Computed values

We ran MACE-MPA-0 (machine-learned potential) on Pb₄HfZrTi₂O₁₂ (Imm2) and found that its volume is 15 Å³ per atom. When Rb2PtC2 (P-3m1) is calculated with GGA-PBEsol, the volume is 26 Å³ per atom. In experiments on it, the volume is 26.08 Å³/atom (diffraction). When Sc₂Ge₄InGaTe₁₀ (P3m1) is calculated with rVV10, the volume is 30 Å³ per atom. When ordered Al₁.₂₅In₀.₇₅O₃ (P1) is calculated with SevenNet-0 (machine-learned potential), the volume is 10 Å³ per atom.